DFT results

Formula & Symmetry & System & Method & Remark & Result & expt. \\
\hline
α-PbO2-type SnO2 & Pbcn & - & DFT-PBEsol & doubtful & low-frequency dielectric constant 13 & SnO2 (P42/mnm): static permittivity 9 (ceramic) \\
Co$_{3}$IrSi$_{8}$ & C2/m, no. 12 & - & DFT (LDA) & doubtful: it includes the strain energy of another functional's geometry & formation energy from the elements -0.6 eV per atom & - \\
rock-salt SrO & Fm-3m, no. 225 & +2% axial strain in the [001] direction & DFT-PBEsol & without LO-TO splitting & maximum zone-center phonon frequency (no LO-TO splitting) 218 cm-1 & unstrained SrO (Fm-3m): highest zone-centre phonon 227 cm⁻¹ (infrared dielectric response) \\
B32 LiAl & - & - & WC & - & DOS near E$_{F}$ (about ±0.2 eV) 0.193 states/eV per atom; average v$_{F}$ 5.358 10⁵ m/s & - \\
FeTa$_{2}$O$_{6}$ & P4$_{2}$/mnm, no. 136 & spin-unpolarized & DFT-PBEsol & - & energy difference E − E(FM start) 626.5 meV per Fe atom & - \\
GaAl$_{2}$B$_{2}$N$_{5}$ & R3m, no. 160 & - & PET-OMat-S (machine-learned potential) & - & elastic stiffness coefficient c$_{44}$ 115.6 GPa; Poisson's ratio from the Hill-averaged bulk and shear moduli 0.288; Vickers hardness predicted by an empirical model 16.62 GPa; polycrystalline longitudinal sound velocity 9.650 km s⁻¹; transverse elastic wave velocity in the polycrystal 5.266 km s⁻¹; elastic-constant Debye temperature T$_{D}$ 840.3 K & - \\
BaCaRu2O6 & Imm2 & - & DFT-PBE & - & DOS near E$_{F}$ (about ±0.2 eV) 0.406 states/eV per atom; spin polarisation near the Fermi level -53.62 %; maximum site-projected spin moment 1.052 Bohr magnetons & - \\
PbSiF$_{6}$ & R-3, no. 148 & under biaxial strain of +1% in the (10-10) plane & DFT (LDA) & - & theoretical E$_{gap}$ 5.6 eV & - \\
SnGe$_{2}$STe$_{2}$ & Cm, no. 8 & -1% axial strain in the [010] direction & MACE-MPA-0 (machine-learned potential) & - & atomic volume 28 Å³ per atom & - \\
γ-Nb$_{4}$N$_{3}$ & I4/mmm, no. 139 & under biaxial strain of +3% in the (001) plane & DFT-PBEsol & - & atomic volume 12 Å³ per atom & - \\
ordered WS$_{1.5}$Se$_{0.5}$ & P-6m2, no. 187 & ordered P-6m2 structure with 15% unlike-atom pairs & PBE+D3(BJ) & - & atomic volume 18 Å³ per atom & - \\
3C-SiC & F-43m, no. 216 & under biaxial strain of +2.25% in the (110) plane & GFN1-xTB (tight binding) & - & atomic volume 12 Å³ per atom & unstrained SiC (F-43m): volume 10.35 Å³/atom (diffraction) \\
WMoO4 & P-6m2 & -2% biaxial strain in the (0001) plane & PBE+D3(BJ) & - & lattice parameter along the a axis 2.767 Å; c-axis lattice parameter 10.07 Å; calculated density 8.554 g/cc; average nearest-neighbor distance 2.027 Å; smallest first-neighbour distance of molybdenum 2.021 Å; longest Mo bond length in the first coordination shell 2.021 Å & - \\
In$_{3}$BAs$_{3}$Bi & Amm2, no. 38 & - & DFT-PBEsol & - & lowest zone-centre optic mode frequency (negative when imaginary) 16.76 cm-1 & - \\
ordered In$_{0.5}$Ga$_{0.5}$P$_{0.5}$As$_{0.5}$ & R3m, no. 160 & under biaxial strain of -2% in the (0001) plane & DFT-PBE & - & out-of-plane strain ε$_{⊥}$ for the (0001) orientation 1.000 % & - \\
ordered Ga$_{1.5}$Al$_{0.5}$O$_{3}$ & R3, no. 146 & - & DFT-PBE & - & lattice parameter along the a axis 5.001 Å; c-axis lattice parameter 13.51 Å; calculated density 5.656 g/cc; average nearest-neighbor distance 1.927 Å; smallest first-neighbour distance of aluminum 1.897 Å; longest Al bond length in the first coordination shell 1.986 Å & - \\
alpha2-Ti$_{3}$Ga & - & - & revPBE & doubtful: it includes the strain energy of another functional's geometry & formation energy from the elements -0.3 eV per atom & - \\
BN & P6$_{3}$/mmc, no. 194 & under biaxial strain of +2% in the (0001) plane & rVV10 & doubtful & c-axis lattice parameter 6.711 Å & unstrained BN (hexagonal (layered), P63/mmc): a = 2.504, c = 6.661 Å \\
ordered ScGa$_{0.5}$Al$_{0.5}$O$_{3}$ & P-6m2, no. 187 & - & DFT-PBEsol & - & lowest zone-centre optic mode frequency (negative when imaginary) 125.0 cm-1; mean high-frequency relative permittivity 4.303; polarization-averaged long-wavelength refractive index 2.074; linear birefringence (e-ray index minus o-ray index) -0.062 & - \\
ordered In$_{0.75}$Ga$_{0.25}$Sb$_{0.5}$P$_{0.5}$ & Cmm2, no. 35 & - & DFT-PBEsol & - & longest Ga bond length in the first coordination shell 2.634 Å & - \\
InGaAlP$_{3}$ & Imm2, no. 44 & - & PET-OMAD-S (machine-learned potential) & - & bulk modulus K 75 GPa & - \\
Sc2GaAlN4 & P3m1 & -1% biaxial strain in the (0001) plane & DFT-PBEsol & - & theoretical E$_{gap}$ 2.9 eV & - \\
HfSn$_{3}$Se$_{8}$ & Cmmm, no. 65 & P = 1.5 GPa & DFT-r2SCAN & - & theoretical E$_{gap}$ 0.0 eV & - \\
Mg$_{14}$CdSb & P-6m2, no. 187 & - & SevenNet-l3i5 (machine-learned potential) & - & atomic volume 23 Å³ per atom & - \\